[DFT-r2SCAN] GaAs, -3% biaxial strain in the (001) plane: hole conductivity effective mass (directional harmonic mean) = 0.127 m_0, energy difference ΔE with respect to the unstrained lattice = 16.97 meV/atom, ⟨σ_∥⟩ (tension positive) = -4.199 GPa [expt.: unstrained GaAs (F-43m): hole mass = 0.51 m_e (density-of-states)]
[DFT-PBE] TiTaSi2 in Pmm2: unit cell dimension a = 3.541 Å, unit-cell parameter b = 3.793 Å, unit cell dimension c = 4.561 Å, ρ = 7.724 g/cc, mean NN distance = 2.605 Å
[DFT-PBEsol] tetragonal BaPd2As2 in I4/mmm, started as C2/m: ρ = 8.127 g/cc, mean NN distance = 2.721 Å, unit cell dimension a = 4.455 Å, unit cell dimension c = 20.59 Å, shortest interatomic distance involving Pd = 2.523 Å [expt.: a = 4.487, c = 20.635 Å (second tetragonal structure, I4/mmm, single crystal)]
[rev-vdW-DF2] monoclinic InBN2 in C2/m: mean atomic volume = 11.2 A^3/atom
[DFT-PBEsol] FeCl3 in Pm-3m: largest atomic spin magnetic moment = 3.528 Bohr magnetons [expt.: FeCl3 (rhombohedral): ordered moment = 4.3 μB (for Fe, neutron diffraction)]
[PBE0] orthorhombic ordered Ge0.125Si0.875 in Amm2, -1% biaxial strain in the (100) plane (remark: doubtful: the step to a band edge, which was taken from another method's bands, may not hold here): calculated E_gap = 1.71 eV
[DFT-PBEsol] NaCl-type AlP: total DOS at the Fermi energy = 0.341 states/eV per atom, mean Fermi velocity ⟨v_F⟩ = 6.517 10⁵ m/s, shear modulus (VRH average) = 47.89 GPa, aggregate Young's modulus Y (VRH) = 125.3 GPa, total energy per atom referenced to the wurtzite (B4) structure = 204.3 meV/atom, Hill-averaged Poisson ratio = 0.308
[DFT-PBE] TiO in Fm-3m: density of states within about 0.2 eV of the Fermi energy = 0.649 states/eV per atom, mean Fermi velocity ⟨v_F⟩ = 5.555 10⁵ m/s
[DFT-PBEsol] tetragonal RbBr2Cl in P4/mmm: enthalpy of formation = -1.10 eV atom⁻¹
[MACE-MPA-0 (machine-learned potential)] TiSiC2 in R3m: lowest zone-centre optic mode frequency (negative when imaginary) = 137.1 cm^-1
[PBE+U] PtMn3O7 in P21/m: net magnetic moment μ = 0.88 Bohr magnetons per atom
[DFT-PBEsol] orthorhombic Sn3SSe2 in Immm: enthalpy of formation = -0.45 eV atom⁻¹
[DFT-PBE] L12 ScAl3: ρ = 3.019 g/cc, mean NN distance = 2.904 Å, unit cell dimension a = 4.107 Å, Al-site bond length averaged over the 12 nearest neighbours = 2.904 Å [expt.: density = 3.032 g/cm³ (X-ray density), a = 4.106 Å (L12)]
[DFT (LDA)] trigonal ordered MoSe0.25Te1.75 in P3m1: hole conductivity effective mass (directional harmonic mean) = 1.300 m_0
[PET-MAD-S 1.6 (machine-learned potential)] InGa4Al3Sb8 in R3m: enthalpy of formation = -0.24 eV atom⁻¹
[DFT-PBE] Cs2Te3 in Cmc21: hole conductivity effective mass (directional harmonic mean) = 1.067 m_0
[DFT (LDA)] RuIr2 in Amm2, on the lattice of RuCo2: mean NN distance = 2.459 Å, Ir-site bond length averaged over the 12 nearest neighbours = 2.498 Å
[DFT-PBEsol] Pt: mean atomic volume = 15.0 A^3/atom [expt.: volume = 15.08 Å³/atom (diffraction)]
[DFT-PBE] RuCo3Si4 in R3, +2% biaxial strain in the (0001) plane: net magnetic moment μ = 0.11 Bohr magnetons per atom
[DFT-r2SCAN] monoclinic TaNb2N3 in C2/m, at 10 GPa: mean atomic volume = 10.5 A^3/atom
[HSE03] trigonal Sb2STe2 in P3m1, -3.6% biaxial strain in the (0001) plane: calculated E_gap = 0.00 eV
[WC] tetragonal Ca2ZrTiO6 in I4/m: lowest zone-centre optic mode frequency (negative when imaginary) = -134.4 cm^-1
[DFT-PBEsol] orthorhombic MgCl2 in Pnnm: shear modulus (VRH average) = 22.17 GPa, aggregate Young's modulus Y (VRH) = 55.41 GPa, speed of sound (longitudinal, polycrystalline) = 5.188 km s⁻¹, aggregate shear-wave velocity V_S = 2.996 km s⁻¹, Θ_D (elastic) = 357.0 K
[DFT-PBEsol] CoPdSi2 in P21: enthalpy of formation = -0.52 eV atom⁻¹
[DFT-r2SCAN] L21 LuAu2In: density of states within about 0.2 eV of the Fermi energy = 0.387 states/eV per atom, mean Fermi velocity ⟨v_F⟩ = 9.432 10⁵ m/s
[PBE+D3(BJ)] trigonal In2Ga2Se3Te in P3m1: enthalpy of formation = -0.41 eV atom⁻¹
[DFT-PBEsol] tetragonal LiInO2 in I41/amd, +3.6% biaxial strain in the (100) plane, other dimensions held: ⟨σ_∥⟩ (tension positive) = 6.795 GPa
[HSE06@PBE] zinc-blende BAs: calculated E_g (direct) = 4.098 eV [expt.: smallest direct gap = 4.12 eV (298 K, ellipsometry)]
[DFT-PBEsol] B2 AuCd in Pm-3m, +0.8% biaxial strain in the (001) plane: calculated E_gap = 0.00 eV
[DFT-r2SCAN] tetragonal NaLaZr2O6 in P4/mmm (remark: doubtful): CBM effective mass = 0.63 m_0
[PET-MAD-S 1.6 (machine-learned potential)] InGaSnO5 in P2/m, -4.5% biaxial strain in the (001) plane: energy difference ΔE with respect to the unstrained lattice = 43.72 meV/atom, ⟨σ_∥⟩ (tension positive) = -11.87 GPa
[DFT-PBE] orthorhombic In4AlSb4As in Imm2: mean atomic volume = 33.8 A^3/atom